Calculated properties

wurtzite indium(III) nitride, Ge incorporated on the In sublattice (GeIn), site fraction 1/18
functional: LDA
remark: doubtful: it includes the strain energy of another functional's geometry
energy of substitution: -0.43 eV

ordered SrSe₀.₅S₀.₅ (P4/nmm), Sb incorporated on the Se sublattice (SbSe) (site 2 of 2), 25% Sb substitution
functional: r2SCAN
remark: doubtful: the moment doesn't fit the electron count, so bands are partly filled on this k-mesh
total spin magnetic moment of the cell: 0.664 μB
highest spin magnetic moment among all atomic sites: 0.208 μB

PdSn4 (Ccce)
functional: PBE
mean density of states in a window of roughly ±0.2 eV centred on E_F: 0.336 states/eV per atom

TiSTe, 2D form, at an in-plane biaxial strain of +3%
functional: PBE
mean density of states in a window of roughly ±0.4 eV centred on E_F: 0.372 states/eV per atom

PdCo2Si6 (P-3m1), (10-10) surface, 6.5 Å film
functional: CHGNet 0.3.0 (machine-learned potential)
γ_surf: 1.11 J/m²

ordered Ga₀.₈Al₀.₂Sb (Imm2), (1 0 0) facet, 6.6 Å thick film
functional: r2SCAN
E_vac − E_VBM: 4.87 eV

AuCuSn₂ (P-3m1)
functional: PBE
heat of formation: -0.03 eV/atom

Cd4SO3 (P-43m)
functional: r2SCAN
remark: doubtful: it includes the strain energy of another functional's geometry
alloy formation enthalpy from the F-43m parent compounds CdO and CdS: 44.15 meV per atom

ordered Hg₀.₅Zn₀.₅S (P3m1)
functional: Stillinger-Weber (force field)
frequency of the lowest Γ-point optical mode (negative values denote imaginary frequencies): 74.45 cm-1

ordered W₀.₇₅Mo₀.₂₅ (Cmmm), (0 1 0) facet, 8.9 Å thick film
functional: PET-MAD-S 1.6 (machine-learned potential)
γ_surf: 3.39 J/m²

IrPtSi2 (P21/m), (010) surface, 5.3 Å film
functional: r2SCAN
remark: doubtful: it includes the strain energy of another functional's geometry
γ_surf: 2.02 J/m²

SnSi3 (P3m1), (11-20) surface, 4.0 Å film, hydrogen-capped
functional: r2SCAN
E_vac − E_VBM: 5.66 eV

tungsten telluride (WTe₂) (Pmn2₁), neutral missing W atom (VW) (site 1 of 2), 24 atoms/cell
functional: PBE+D3(BJ)
mean density of states in a window of roughly ±0.4 eV centred on E_F: 0.447 states/eV per atom

thortveitite-type magnesium pyroarsenate (C2/m)
functional: PBE
heat of formation: -1.84 eV/atom

Ga3Al3N4As2 (P1), Si substituting for N (site 3 of 4), 1 in 8
functional: PBE
computed occupied-unoccupied gap: 0.000 eV

Sc₂Ge₂Se₃S₂ (P-3m1)
functional: SCAN
electron band mass: 0.34 m0

InGaBAl₃N₆ (Cm)
functional: LDA
remark: doubtful: it includes the strain energy of another functional's geometry
heat of formation: -1.05 eV/atom

2H delafossite copper gallium oxide, (10-10) facet, 10.2 Å thick film
functional: LDA
mean distance to the closest neighbouring atom: 1.843 Å
film thickness (nucleus to nucleus): 9.277 Å
shortest interatomic distance: 1.813 Å

alpha-GeSe (Pnma), sheet, 1 layer
functional: LDA
CBM depth below vacuum: 3.56 eV
measured: GeSe (Pnma): electron affinity 4.27 eV (ionisation energy less the band gap)

B2 ScRh, neutral missing Rh atom (VRh), 32 atoms/cell
functional: r2SCAN+D3(BJ)-ATM
remark: doubtful
total spin magnetic moment of the cell: 1.086 μB

ordered Cd₀.₅Zn₀.₅Te (R3m), (11-20) facet, 6.6 Å thick film
functional: PBE0@PBE
computed bandgap: 2.95 eV

copper zinc tin sulfide (Cu₂ZnSnS₄) (I-4), Sb incorporated on the Sn sublattice (SbSn), site fraction 1/4
functional: PBEsol
a: 5.393 Å
c-axis length: 10.77 Å
average distance from the impurity site to the 4 nearest atoms: 2.542 Å
relative change in volume per atom: 0.712 %

Pd (Fm-3m)
functional: LAK
remark: doubtful
mean density of states in a window of roughly ±0.4 eV centred on E_F: 1.635 states/eV per atom

In₂GaAlSb₄ (Pmm2), neutral missing In atom (VIn), 32-atom supercell, referenced to the pure elements
functional: PET-OMat-S (machine-learned potential)
E_form: 2.04 eV